First-principles data

Q: What does r2SCAN+D4 give for InSe [P63/mmc]?
A: The volume is 25.1 Å3/atom.

Q: What does DFT (PBEsol) give for the scandium lutetium selenide ScLuSe₃ [#167]?
A: The volume is 26.4 Å3/atom.

Task: estimate the DFT (PBEsol) result for the silver indium sulfide AgInS₂ [#140].
Answer: volume 19.9 Å3/atom
In the lab, AgInS2 (R-3m) shows a volume of 19.76 Å³/atom (diffraction).

Q: What does PW91 give for Au₃Ba₂O₈Sb₃ [#155] (pressurized to 5 GPa)?
A: The volume is 15.9 Å3/atom.